When CdTe (F-43m) at ambient pressure is measured, the highest zone-centre phonon is 141 cm⁻¹ (Raman scattering). WC predicts that wurtzite CdTe (at a pressure of 1.5 GPa) (remark: without LO-TO splitting) has a highest Γ-point phonon frequency of 159 cm^-1. PBE gives NiCrSi (#62) a volume of 12 Å³ per atom. PBE gives AlGaO3 (#155) a ρ of 5.101 g/cc, a mean nearest-neighbour distance of 1.914 angstrom, a unit-cell edge length a of 4.941 angstrom, a unit-cell parameter c of 13.37 angstrom and a mean Ga-site bond distance (CN = 6) of 2.023 angstrom. PBEsol gives CuO (P42/mmc) (-2.4% biaxial strain in the (001) plane) a computed energy band gap of 0.0 eV. PET-MAD-S 1.6 (machine-learned potential) predicts that AgLiGeS3 (#4) has an arithmetic mean of the Voigt and Reuss shear moduli of 15.34 GPa, an isotropic Young's modulus in the Voigt–Reuss–Hill (VRH) scheme of 41.02 GPa, a Hill-averaged Poisson ratio of 0.337, a polycrystalline longitudinal elastic wave velocity vl of 4.126 km/s, a vt (polycrystal) of 2.045 km/s and a Debye temperature from elastic constants of 246.1 K. PBEsol+D3 gives Zn3Cd2MgO6 (#21) ((010) biaxial strain, ε = +1%) a hole conductivity effective mass (directional harmonic mean) of 0.372 m₀. revPBE predicts that Cu9CeMg2 (#194) (remark: doubtful) has a density of states within about 0.4 eV of the Fermi energy of 0.873 states/eV per atom. HSE06@PBE gives a two-dimensional (2D) nanosheet of GaSbTe3 an ionization potential of 5.0 eV.